According to DFT (PBEsol), RuCo3Si8 in R-3m has a DOS within ~0.4 eV of E_F of 0.353 states/eV per atom.

At the DFT (PBEsol) level, GeHgSTe in P4/mmm shows a lattice parameter a of 4.002 Å, a c-axis length of 5.907 Å, a density of 7.600 g/cm³ and a mean distance to the closest neighbouring atom of 2.829 Å.

According to DFT (PBEsol), NaTlSb2S4 in C2/m (remark: doubtful: the gap is so narrow that the bands may be inverted) has a hole effective mass (harmonic mean over directions) of 0.274 m_0.

At the HSE06+D3(BJ) level, ordered In0.8Al0.2P0.4As0.6 in C2 shows a computed min. direct gap of 1.273 eV.

At the DFT (PBE) level, InSc3O6 in Cm ((010)-plane biaxial strain: +1.2%) shows a lattice parameter a of 12.14 Å, a lattice constant b of 3.184 Å, a c-axis length of 6.925 Å, a density of 4.473 g/cm³, a mean distance to the closest neighbouring atom of 2.067 Å and a shortest bond length from O to its first coordination sphere of 2.012 Å.

At the PET-OMat-S (machine-learned potential) level, ordered Ga0.5Al0.5Sb in P2/m shows an atomic volume of 30.6 Å³/atom.

According to PET-MAD-S 1.6+D3(BJ) (machine-learned potential), MoSeS in P-3m1 (-0.5% uniaxial strain along [11-20]) has an atomic volume of 19.0 Å³/atom.

At the revTPSS level, TiVGeSi3 in C2 shows a DOS within ~0.2 eV of E_F of 0.347 states/eV per atom.

At the SevenNet-l3i5 (machine-learned potential) level, ordered Ta0.5Nb0.5P in Pmma shows a formation energy of -0.62 eV per atom.

According to PBE+D3(BJ), ordered AlAs0.5Sb0.5 in P-4m2 has a hole effective mass (harmonic mean over directions) of 0.193 m_0, an isotropic shear modulus μ (Hill approximation) of 34.04 GPa, a Young's modulus E in the Hill approximation of 86.27 GPa, an elastic modulus C11 of 114.4 GPa and an elastic modulus C12 of 24.88 GPa.

Experimentally, BiTe (P-3m1) has a volume of 33.94 Å³/atom (diffraction). According to PBE+D3(BJ), BiTe in P-3m1 has an atomic volume of 33.7 Å³/atom.

According to DFT (r2SCAN), Ta2AlCN2 in Pm has a density of 10.61 g/cm³, a mean distance to the closest neighbouring atom of 2.072 Å, a lattice parameter a of 5.013 Å, a lattice constant b of 2.875 Å, a c-axis length of 5.206 Å and a conventional-cell β of 116.6 deg.

According to DFT (PBE), ordered Mg0.5Cd0.5GeO3 in Pmn21 (remark: doubtful: it includes the strain energy of another functional's geometry) has a formation energy of -1.57 eV per atom.

At the DFT (PBEsol) level, ordered Ge1.5Si1.5N4 in R3 ((10-10)-plane biaxial strain: -0.8%) shows an E_strain of 1.916 meV/atom and an average in-plane normal stress (+ tensile, − compressive) of -3.622 GPa.

At the DFT (PBEsol) level, perovskite YGaO3 in Pnma shows a hole effective mass (harmonic mean over directions) of 1.131 m_0, an isotropic shear modulus μ (Hill approximation) of 86.64 GPa, a Young's modulus E in the Hill approximation of 225.9 GPa, a Poisson's ratio (Voigt–Reuss–Hill average) of 0.304 and a polycrystalline P-wave velocity of 7.000 km s⁻¹.

Measurements on unstrained SrTiO3 (perovskite, Pm-3m) find a smallest direct gap of 3.75 eV (ellipsometry). According to DFT-LDA, cubic perovskite strontium titanium oxide (+4.5% (001) biaxial strain, out-of-plane dimension fixed) has a computed min. direct gap of 2.006 eV.

At the PET-OMat-S (machine-learned potential) level, delta-TiH2 in Fm-3m (-2.25% biaxial strain in the (110) plane) (remark: without LO-TO splitting) shows an ω_max(Γ) of 1315 1/cm.

At the DFT (PBEsol) level, Pb3C2Ge in P3m1 (+3% [0001] uniaxial strain) shows a lattice parameter a of 3.868 Å, a c-axis length of 10.41 Å, a density of 8.845 g/cm³, a mean distance to the closest neighbouring atom of 2.373 Å, a shortest bond length from Ge to its first coordination sphere of 2.681 Å and a longest center-to-vertex distance in the Ge coordination polyhedron of 2.849 Å.

At the TPSS level, ScAuGe in P63mc (under 15 GPa) (remark: doubtful) shows a DOS within ~0.2 eV of E_F of 0.228 states/eV per atom.

According to revPBE, ordered Si0.5Ge0.5 in R-3m has a hole effective mass (harmonic mean over directions) of 0.166 m_0.

At the DFT-LDA level, IrNiGeSi in Pmn21 shows a density of 10.76 g/cm³, a mean distance to the closest neighbouring atom of 2.371 Å, a lattice parameter a of 3.492 Å, a lattice constant b of 5.267 Å, a c-axis length of 5.903 Å and an average nearest-neighbor distance at the 10-coordinate Ir site of 2.582 Å.

At the DFT (PBE) level, VCo2NiSi2 in Pmn21 (under 4 GPa) shows a DOS within ~0.4 eV of E_F of 0.969 states/eV per atom.

In experiments on SnO2 (P42/mnm), the volume is 11.92 Å³/atom (diffraction). According to DFT (PBE), SnO2 (stannic oxide) in P6222 has an atomic volume of 23.3 Å³/atom.

According to GW (G0W0@PBE), Li2HfMoO6 in R3 has a computed min. direct gap of 4.995 eV.